VSe2I2 [C2/m] by r²SCAN+D4 -> average volume per atom 30.0 Å³ per atom
V9Fe3Ga4 [P-43m] by DFT-r2SCAN -> average volume per atom 13.2 Å³ per atom
Mg3MoO6 [R3] by r²SCANh -> average volume per atom 10.4 Å³ per atom
Ba2ZnS3 [Pnma] by r²SCAN+rVV10 -> average volume per atom 26.4 Å³ per atom [measured: volume = 26.74 Å³/atom (diffraction)]
Tl3Mo10O30 [C2/m] by DFT-r2SCAN -> average volume per atom 14.6 Å³ per atom
Ga7SbSi8O28 [P1] by DFT-r2SCAN -> average volume per atom 11.2 Å³ per atom
PdN6O14 [P2_1/c] by r²SCAN+rVV10 -> average volume per atom 12.4 Å³ per atom
Pt2Si [I4/mmm] by r²SCAN+rVV10 -> average volume per atom 15.3 Å³ per atom [measured: volume = 15.49 Å³/atom (diffraction)]
UZr2N3 [Pnma] by DFT-r2SCAN -> average volume per atom 12.9 Å³ per atom
Rh3Pb2Sb [Cmcm] by DFT-r2SCAN -> average volume per atom 20.1 Å³ per atom
AgCu15Si8Se16S8 [P1] by r²SCANh -> average volume per atom 19.7 Å³ per atom
Cu8Mg16PtIn7Se32 [P1] by r²SCAN+rVV10 -> average volume per atom 25.0 Å³ per atom
B2 ScAl [Pm-3m] by DFT-r2SCAN -> average volume per atom 19.1 Å³ per atom
pyrochlore Bi2Os2O7 by DFT-PBEsol -> average volume per atom 12.5 Å³ per atom
Er2Al [Pnma] by DFT-r2SCAN -> average volume per atom 25.3 Å³ per atom
Mg2VO3 [P-3m1] by DFT-r2SCAN -> average volume per atom 9.4 Å³ per atom
BaSrZr2O6 [Imm2] by DFT-r2SCAN -> average volume per atom 14.4 Å³ per atom
rock-salt MgS [Fm-3m] by DFT-HSE06 -> average volume per atom 17.5 Å³ per atom [measured: volume = 17.61 Å³/atom (diffraction)]
Mg8Cd8Te8Se7S [P1] by HSEsol -> average volume per atom 29.7 Å³ per atom
Ba3Bi2MgO9 [P6_3/mmc] by r²SCAN+rVV10 -> average volume per atom 15.1 Å³ per atom
Dy3Sb2Te [Immm] by r²SCAN+rVV10 -> average volume per atom 29.1 Å³ per atom
HgZnB4C16N16 [P-3m1] by HSE06+D3 -> average volume per atom 15.9 Å³ per atom
Ca2Nb2O7 [P21/c] by DFT-r2SCAN -> average volume per atom 14.8 Å³ per atom [measured: Ca2Nb2O7 (Pna21): volume = 12.73 Å³/atom (293 K, diffraction)]
HfTc2Sb [Fm-3m] by r²SCAN+rVV10 -> average volume per atom 16.6 Å³ per atom
La7CrTi8Sb8O48 [P312] by r²SCANh -> average volume per atom 13.0 Å³ per atom
Ti3ZnO [Pm-3m] by DFT-r2SCAN -> average volume per atom 13.7 Å³ per atom
AgIn8 [I4/mmm] by DFT-PBEsol -> average volume per atom 24.2 Å³ per atom
ReCu48Sn15 [Fmm2], spin polarisation off by DFT-r2SCAN -> average volume per atom 13.9 Å³ per atom
SrAgGe2 [Cmcm] by DFT-r2SCAN -> average volume per atom 23.0 Å³ per atom
ScInTe3 [Cmc2_1] by vdW-DF-cx -> average volume per atom 31.9 Å³ per atom
La2Y2O [P4/mmm] by DFT-r2SCAN -> average volume per atom 26.2 Å³ per atom
spinel MgGa2O4 [Fd-3m] by r²SCAN+rVV10 -> average volume per atom 10.3 Å³ per atom